{"compound": "Ti₃Sn₂S₅Se₅", "space_group": "P3m1, trigonal", "method": "rVV10", "atomic volume [Å3/atom]": 22.9}
{"compound": "Li3SbSe4", "space_group": "P-43m", "method": "LDA", "atomic volume [Å3/atom]": 29.1}
{"compound": "Fr₂TlInBr₆", "space_group": "Fm3̄m, cubic", "method": "PBEsol", "atomic volume [Å3/atom]": 38.1}
{"compound": "ZrS", "space_group": "P4/nmm", "system": "+1% biaxial strain in the (001) plane", "method": "LDA", "atomic volume [Å3/atom]": 17.2, "expt.": "unstrained ZrS (P4/nmm): volume 19.88 Å³/atom (diffraction)"}
{"compound": "ordered Sn₀.₄Ge₀.₆Se₀.₄S₀.₆", "space_group": "Cm, monoclinic", "method": "r2SCAN", "atomic volume [Å3/atom]": 24.1}
{"compound": "Sn₃SeTe₂", "space_group": "Immm, orthorhombic", "method": "PBEsol", "atomic volume [Å3/atom]": 29.4}
{"compound": "NaBaSrO₆I", "space_group": "F4̄3m, cubic", "method": "LDA", "atomic volume [Å3/atom]": 13.6}
{"compound": "Sc2YAl3N6", "space_group": "P3m1", "method": "r2SCAN", "atomic volume [Å3/atom]": 10.3}
{"compound": "ordered Mg₀.₂₅Zn₀.₇₅S₀.₅Te₀.₅", "space_group": "Amm2, orthorhombic", "method": "PBEsol", "atomic volume [Å3/atom]": 24.3}
{"compound": "wurtzite cadmium selenide", "system": "-2.25% uniaxial strain along [11-20]", "method": "MACE-MPA-0 (machine-learned potential)", "atomic volume [Å3/atom]": 30.1, "expt.": "unstrained CdSe (P63mc): volume 28.05 Å³/atom (diffraction)"}
{"compound": "CuSiS₃", "space_group": "Pmma, orthorhombic", "method": "HSE06+D3(BJ)", "atomic volume [Å3/atom]": 19.5}
{"compound": "Na₂TlPO₄", "space_group": "I4̄2m, tetragonal", "method": "r2SCAN", "atomic volume [Å3/atom]": 14.4}
{"compound": "Ti₄IrAu", "space_group": "P4/mmm, tetragonal", "method": "TM", "atomic volume [Å3/atom]": 16.0}
{"compound": "La₂SeSF₂", "space_group": "Imm2, orthorhombic", "method": "LDA", "atomic volume [Å3/atom]": 19.6}
{"compound": "Lu₂N", "space_group": "P3̄m1, trigonal", "method": "optB88-vdW", "remark": "doubtful: the cell isn't fully relaxed", "atomic volume [Å3/atom]": 18.7}
{"compound": "Sc₂PBi", "space_group": "P6₃/mmc, hexagonal", "system": "+1% biaxial strain in the (11-20) plane", "method": "r2SCAN", "atomic volume [Å3/atom]": 22.8}
{"compound": "LuScZnIn", "space_group": "I4/mmm", "method": "r2SCAN", "atomic volume [Å3/atom]": 21.5}
{"compound": "AgLaYAl", "space_group": "F4̄3m, cubic", "method": "AM05", "atomic volume [Å3/atom]": 25.3}
{"compound": "TiSi₃C₄", "space_group": "P3m1, trigonal", "system": "at 2.5 GPa", "method": "mBEEF", "atomic volume [Å3/atom]": 10.8}
{"compound": "AuCuHgSiS₄", "space_group": "I4̄, tetragonal", "method": "TM", "atomic volume [Å3/atom]": 20.2}
{"compound": "Cu2CdGeS2Se2", "space_group": "Fmm2", "method": "PBEsol", "atomic volume [Å3/atom]": 20.9}
{"compound": "Y₂RuTe", "space_group": "R3̄m, rhombohedral", "method": "SevenNet-0 (machine-learned potential)", "atomic volume [Å3/atom]": 26.5}
{"compound": "Hf₂TiS₃Se₃", "space_group": "R3, rhombohedral", "method": "LDA", "atomic volume [Å3/atom]": 20.9}
{"compound": "Cd₅Al₃", "space_group": "P4/mmm, tetragonal", "method": "r2SCAN", "atomic volume [Å3/atom]": 20.0}